Calculated properties

MgCuO2 (#187) was studied in DFT-LDA, where its atomic volume equals 10.5 A^3/atom.
CsRbPtCl6 (#216) (P = 4 GPa) was studied in DFT (PBEsol), where its lowest zone-center optical phonon frequency (negative if imaginary) equals 68.47 cm-1.
Within HSE03, β-Ge3N4 is found to have a theoretical Eg^dir of 3.065 eV.
Within MACE-MPA-0 (machine-learned potential), marcasite-type CoTe2 (remark: doubtful: it includes the strain energy of another functional's geometry) is found to have a ΔHf of -0.22 eV per atom. Measurements on it find a formation enthalpy of -19.5 kcal/mol (measured at 603-723 K, corrected to 298 K with estimated heat capacity change, emf cell).
Within DFT (PBEsol), Ga4Al4P3As5 (#6) (+1.6% [010] uniaxial strain, lateral dimensions fixed) is found to have a directional harmonic mean hole mass ⟨1/mh*⟩⁻¹ of 0.226 m₀, an E(ε) − E(0) of 2.389 meV per atom and a uniaxial stress (+ tensile, − compressive) of 2.153 GPa.
Within DFT (PBEsol), α-SrMnO3 (#194) (remark: not the ground state) is found to have a largest local spin magnetic moment μ_spin of 2.637 μ_B. As measured, SrMnO3 (cubic perovskite, Pm-3m) has an ordered moment of 2.6 μB (for Mn).
Within DFT (PBEsol), rutile-type RuO2 (under uniaxial strain of +0.5% in the [001] direction) is found to have an atomic volume of 10.3 A^3/atom. In the lab, unstrained RuO2 (P42/mnm) shows a volume of 10.46 Å³/atom (diffraction).
BaPd2SbBi (#25) (-1.2% isotropic strain within the (001) plane) was studied in SevenNet-0 (machine-learned potential), where its E(ε) − E(0) equals 1.461 meV per atom and its average in-plane stress (tensile positive) equals -0.738 GPa.
BaSr2Ge3O9 (#123) (+3% isotropic strain within the (110) plane) was studied in r2SCAN meta-GGA, where its perpendicular strain ε⊥ along the (110) normal equals -1.235 %.
GaAlSbAs (R3m) was studied in DFT (PBEsol), where its atomic volume equals 25.7 A^3/atom.
Co3NiSi8 (C2/m) (+2% uniaxial strain along [100]) was studied in DFT (PBE), where its D(E) averaged from about 0.4 eV below to about 0.4 eV above EF equals 0.282 states/eV per atom, its E(ε) − E(0) equals 3.683 meV per atom and its uniaxial stress (+ tensile, − compressive) equals 4.624 GPa.
Within DFT (PBEsol), InAlO3 (#221) (remark: doubtful: it includes the strain energy of another functional's geometry) is found to have a ΔHf of -2.00 eV per atom.
Zn3Al2Ge3N8 (#6) (under uniaxial strain of -1.6% in the [100] direction) was studied in DFT (PBE), where its theoretical E_gap equals 0.00 eV.
Within DFT (PBEsol), Sc2LuAlO6 (#187) (P = 3 GPa) is found to have a directional harmonic mean hole mass ⟨1/mh*⟩⁻¹ of 1.216 m₀.
Within revPBE, FeAuNi2 (#51) is found to have a theoretical E_gap of 0.00 eV.
Within HSE06 hybrid DFT, Hf2ZrTiS8 (P2/m) (+4.5% uniaxial strain along [010]) is found to have a theoretical Eg^dir of 1.241 eV.
Within HSE06@PBE, Hg2ZnTe3 (#5) is found to have a theoretical Eg^dir of 1.373 eV.
Cd3MgZn2O6 (#157) (under uniaxial strain of +1% in the [11-20] direction) was studied in MACE-MPA-0 (machine-learned potential), where its lowest zone-center optical phonon frequency (negative if imaginary) equals 71.67 cm-1.
CdCu5 (#191) was studied in PET-OMAD-S (machine-learned potential), where its Voigt–Reuss–Hill shear modulus equals 47.18 GPa, its modulus of elasticity (Hill average) equals 125.2 GPa, its stiffness matrix element C11 equals 185.7 GPa, its stiffness matrix element C12 equals 92.30 GPa, its stiffness matrix element C13 equals 78.89 GPa and its stiffness matrix element C33 equals 214.5 GPa.
Si (#12) (+3.6% [100] uniaxial strain, lateral dimensions fixed) was studied in DFT (PBEsol) (remark: doubtful: the gap is so narrow that the bands may be inverted), where its electron effective mass equals 0.30 m₀. When unstrained Si (phase not stated) is measured, the electron mass is 0.19 m_e (light electrons (smaller of two masses)).
Sc2Ge2Te5 (#164) was studied in DFT-LDA, where its theoretical Eg^dir equals 0.799 eV.
rutile VO2 was studied in r2SCAN+D3(BJ)-ATM, where its stiffness matrix element C44 equals 133.1 GPa, its largest local spin magnetic moment μ_spin equals 0.886 μ_B and its Hill-averaged Poisson ratio equals 0.283.
Mg2Cd3STe4 (Cm) (-2.4% uniaxial strain along [010], other dimensions held) was studied in DFT (PBE), where its directional harmonic mean hole mass ⟨1/mh*⟩⁻¹ equals 0.509 m₀, its E(ε) − E(0) equals 4.111 meV per atom and its uniaxial stress (+ tensile, − compressive) equals -1.549 GPa.
Within revTPSS, Y2InGaN4 (#160) is found to have a directional harmonic mean hole mass ⟨1/mh*⟩⁻¹ of 0.629 m₀.